Computed values

The (110) surface of GaNbO4 (C2/m) (3.6 Å film) was studied in PBE, where its E_vac − E_VBM equals 7.6 eV.
Within HSE03, the (11-20) facet of wurtzite BeSe (film thickness 7.3 Å) is found to have a computed bandgap energy of 3.9 eV. As measured, bulk BeSe (adamantine, F-43m) has a band gap of 4.3 eV (300 K).
A 2D form of NbS2 (#166) (3 layers thick) was studied in LDA, where its DOS within ~0.2 eV of EF equals 0.562 states/eV per atom.
Within PBE, the (11-20) facet of delafossite InCuO2 (#166) (film thickness 6.7 Å) is found to have an E_vac − E_VBM of 4.7 eV.
Within HSE06@PBE, the (1 0 0) facet of monoclinic GaAlO3 (film thickness 17.7 Å) is found to have a computed bandgap energy of 4.8 eV. In the lab, GaAlO3 (alloy, R-3c) shows a band gap of 6.45 eV (film, XPS energy-loss onset).
K2Se3 (Cmc21) was studied in SevenNet-0 (machine-learned potential), where its atomic volume equals 32 Å³/atom. In the lab, it shows a volume of 30.89 Å³/atom (diffraction).
Within PBEsol, the (11-20) facet of GaInN2 (#156) (film thickness 6.7 Å) is found to have an E_vac − E_VBM of 5.5 eV.
A 2D form of 2H-WTe2 (3 layers thick) was studied in PBE, where its EA equals 3.7 eV.
Within vdW-DF-C09, the (11-20) facet of AlScO3 (#161) (film thickness 10.1 Å) is found to have an EA of 2.8 eV.
Within PBEsol, the (1 1 0) facet of CaSrPCl (#123) (film thickness 6.1 Å) is found to have an E_vac − E_VBM of 3.6 eV.
Within r2SCAN, the point defect Pd_{Mn}× in Pd6FeMn (#225) (32-site supercell) is found to have a DOS within ~0.4 eV of EF of 0.734 states/eV per atom, a spin polarisation in the vicinity of the Fermi level of -40.00 %, a total spin moment per cell of 33.77 μ_B and a largest on-site spin moment of 4.162 μ_B.
A 2D form of 2H-GaS (2 layers thick) was studied in LDA, where its computed bandgap energy equals 2.0 eV. When GaS (beta-GaS, hexagonal layered, P63/mmc) is measured, the band gap is 2.44 eV (few layers, 10.3 nm, spectroscopic imaging ellipsometry).
Within LDA, In2AlB3N6 (#157) (remark: doubtful: the cell and its end members may not have kept one structure) is found to have an energy of mixing ΔE_mix (reference states: AlBN2 and InBN2, both in space group P3m1) of 11.91 meV/atom.
The (1 1 0) facet of zinc-blende GaN (film thickness 7.9 Å) was studied in PBE0@PBE, where its computed Eg (direct) equals 3.534 eV. Experimentally, bulk GaN (zincblende, F-43m) has a band gap of 3.3 eV (0 K).
A neutral F vacancy in fluorite CdF2 (Fm-3m) (24-atom cell) was studied in PBE+D3, where its computed largest gap near EF equals 2.599 eV and its computed energy gap between occupied and unoccupied states equals 0.000 eV. Measurements on undoped CdF2 (Fm-3m) find a band gap of 8.0 eV (approximate value).
MoWS4 (#164) was studied in rVV10, where its cell length a equals 3.214 Å and its lattice parameter c equals 24.91 Å.